[DFT-HSE06] rhombohedral Al2S3 (dialuminum trisulfide) (R-3c, no. 167): calculated Eg (direct) = 3.72 eV, mass density = 2.91 g cm⁻³, decomposition energy (negative if stable) = 37 meV per atom; vs measured: density = 2.36 g/cm³ (γ); Al2S3 (α, P61): band gap = 4.1 eV (300 K)
[r2SCAN, for the best-conducting or the mean polarisation] orthorhombic Rh2Sn (Pnma, no. 62) (remark: above a zero of ε1 at 3.71 eV that is too damped to count): lowest plasmon energy ħω_p (highest-conductivity or averaged polarization) = 19.64 eV
[DFT-r2SCAN] monoclinic MnCr2S4 (manganese thiochromite) (C2/m, no. 12): highest magnetic moment on any atom = 4.23 Bohr magnetons, μ_0M_s = 0.00 T, energetic preference for ferromagnetism over the lowest-lying alternative ordering = -52 meV per magnetic atom; vs measured: MnCr2S4 (Fd-3m): ordered moment = 4.7 μB (powder, for Mn, 4.2 K, neutron diffraction); MnCr2S4 (spinel, Fd-3m): saturation moment per atom = 0.181 μB (4.2 K, at 10 kOe)
[DFT-r2SCAN] orthorhombic Fe5GaGe2 (Cmcm, no. 63): V/N = 13.0 A^3/atom
[DFT-r2SCAN] orthorhombic RuSi2 (Cmce, no. 64): mass density = 6.25 g cm⁻³, decomposition energy (negative if stable) = -47 meV per atom, cohesive energy Ec = 5.78 eV/atom
[r2SCAN+rVV10] orthorhombic MgNiIn4 (Cmcm, no. 63), (021) face, non-spin-polarized: surface formation energy = 0.84 J/m^2
[r2SCAN+rVV10] Na3TiSe3 (C2/m): bulk modulus = 28 GPa
[DFT-r2SCAN] FeZn (P4/mmm): highest magnetic moment on any atom = 2.73 Bohr magnetons, μ_0M_s = 1.18 T, abs(P(EF)) = 39 %, energetic preference for ferromagnetism over the lowest-lying alternative ordering = 49 meV per magnetic atom
[Meep, on r2SCAN with the gap of HSE06] orthorhombic Mg2CdSe3 (Cmc21, no. 36): extinction ratio of the wire-grid polarizer at 193 nm = 34.0 dB, transmittance of the wire-grid polarizer at 193 nm = 25 %
[DD-r2SCANH] monoclinic K3AlO3 (C2/m, no. 12): difference between the lowest direct and fundamental band gaps (E_dir − Eg) in DD-r2SCANH = 0.01 eV
[anisotropic Eliashberg theory in PBEsol] trigonal Y4P2Cl3 (P-3m1, no. 164): anisotropic Eliashberg Tc = 1.2 K
[r2SCAN+rVV10] tetragonal NaInGeSe4 (I-4, no. 82): magnetic moment per atom = 0.00 μ_B/atom
[r2SCAN+rVV10] hexagonal Tm10In3Sb3 (P-62m, no. 189): mass density = 9.42 g cm⁻³, decomposition energy (negative if stable) = -28 meV per atom, DOS at the Fermi level = 0.46 per eV per atom
[r2SCANh] InAl2As3 (P3m1): calculated Eg (direct) = 1.88 eV, calculated band gap in the presence of spin-orbit coupling = 1.76 eV, mass density = 4.45 g cm⁻³, decomposition energy (negative if stable) = 25 meV per atom
[DFT-HSE06] monoclinic Ba3Zn2P4 (C2/m, no. 12): V/N = 25.9 A^3/atom
[DFT-HSE06] trigonal AlGeO3 (P-31m, no. 162): V/N = 11.6 A^3/atom
[HSEsol] Ga2SbAs (I-42d): magnetic moment per atom = 0.00 μ_B/atom
[rev-vdW-DF2] 1T-iridium ditelluride: magnetic moment per atom = 0.00 μ_B/atom
[r2SCAN, from the Fermi surface] tetragonal YCo2B2 (I4/mmm, no. 139): ⟨ωp⟩ = 4.33 eV
[DFT-r2SCAN] cubic Ba8O7 (Fm-3m, no. 225): r.m.s. velocity on the Fermi surface = 4.96 10⁵ m/s, ħω_p,a = 2.46 eV, plasma frequency for light polarized along b = 2.46 eV, c-axis plasma frequency = 2.46 eV
[DFT-HSE06] 27R-carborundum (R3m, no. 160): magnetic moment per atom = 0.00 μ_B/atom
[r2SCAN+rVV10] orthorhombic ScSbTe (Pnma, no. 62): V/N = 25.2 A^3/atom
[DFT-HSE06] tetragonal CaWO4 (calcium wolframate) (I41/a, no. 88), temperature: 300: HSE06 lattice thermal conductivity κ_lat in the c direction at 300 K from the phonon Boltzmann equation = 2.30 W/m-K; vs measured: thermal conductivity = 4.6 W/(m K) (single crystal)
[DFT-r2SCAN] rhombohedral CdSnF6 (R-3, no. 148): formation energy from the elements = -2.65 eV/atom